First-principles data

crystal & space group & case & lab value & functional & mean atomic volume [Å3/atom] \\
\hline
tetragonal Zr$_4$PtIn$_2$Ga & I4mm, #107 & - & - & PET-MAD-S 1.6 (machine-learned potential) & 20.2 \\
CrWP8 & C2 & - & - & PBEsol & 15.3 \\
monoclinic Rb$_4$TiVF$_{10}$ & C2/m, #12 & - & - & MACE-MPA-0 (machine-learned potential) & 19.6 \\
rhombohedral ordered Ga$_{0.6}$Al$_{0.4}$P$_{0.8}$Sb$_{0.2}$ & R3m, #160 & - & - & PBEsol & 21.8 \\
C11H12FIN4O3 & P1 & - & volume = 10.30 Å³/atom (293 K, diffraction) & HSE06+D3 & 10.1 \\
orthorhombic Sr$_2$BiTaO$_6$ & Amm2, #38 & - & - & PBEsol & 23.1 \\
Sc4SiGeS2 & P2/m & - & - & r2SCAN-L & 19.2 \\
GaAlBSb3 & Cm & P1 order with 57% unlike pairs & - & HSE06 & 25.0 \\
MAX-phase Zr$_2$InN & - & under uniaxial strain of -1% in the [0001] direction & - & r²SCAN & 17.4 \\
rhombohedral La$_4$RhAu$_2$In & R$\bar{3}$m, #166 & - & - & PET-MAD-S 1.6 (machine-learned potential) & 26.3 \\
hexagonal Ga$_2$AlB$_3$N$_6$ & P$\bar{6}$2m, #189 & - & - & rev-vdW-DF2 & 12.6 \\
tetragonal Nb$_3$MoRu$_2$ & P4/mmm, #123 & - & - & r2SCAN+rVV10 & 16.0 \\